Computed values

L10 FePd (P4/mmm) (spins parallel) was studied in PBEsol+SOC, where its electronic density of states near the Fermi level (within about 0.4 eV) equals 0.745 states/eV per atom, its maximum spin magnetic moment on a single atom equals 2.872 Bohr magnetons and its largest magnitude of the atomic orbital moment μL equals 0.058 Bohr magnetons. In the lab, FePd (P4/mmm) shows an ordered moment of 3.01 μB (for Fe, extrapolated from room temperature to 0 K, by neutron diffraction).
Within HSE06, Co2ZrSi2 (I4/mmm, tetragonal) ((100) in-plane biaxial strain of +1.5%) is found to have an electronic density of states near the Fermi level (within about 0.2 eV) of 0.290 states/eV per atom.
Within r2SCAN, CeZnIn (P63/mmc, hexagonal) is found to have a magnetic moment of 0.50 μB/atom.
Within MACE-MPA-0 (machine-learned potential), PbCrF6 (I4/m, tetragonal) (remark: doubtful) is found to have a bulk elastic modulus of 32 GPa.
Within HSE06+D3, CCl3F3Si (C2/m, monoclinic) (+2.4% [100] uniaxial strain, lateral dimensions fixed) is found to have an average distance from each atom to its closest neighbor of 1.669 Å, a shortest bond length from Cl to its first coordination sphere of 2.008 Å and a distance from Cl to its farthest first-shell neighbor of 2.009 Å.
WAs4 (C2/c, monoclinic) was studied in r2SCAN, where its V/N equals 19.8 Å3/atom.
Hf4RuAg3 (P4/mmm, tetragonal) was studied in LDA, where its electronic density of states near the Fermi level (within about 0.2 eV) equals 0.931 states/eV per atom.
Within EAM (force field), FePd4Ni4 (I4/mmm, tetragonal) ((110) in-plane biaxial strain of -3%) is found to have an energy relative to the unstrained structure of 11.42 meV per atom and a ⟨σ∥⟩ (tension positive) of -5.150 GPa.